PBE gives MgCu2O3 (#156) (at 16 GPa) an electronic density of states near the Fermi level (within about 0.2 eV) of 0.805 states/eV per atom. PET-OMat-S (machine-learned potential) gives theta-Al2O3 (C2/m) (+4.5% biaxial strain in the (001) plane) a volume of 10 A^3/atom. In experiments on unstrained Al2O3 (C2/m), the volume is 9.37 Å³/atom (diffraction).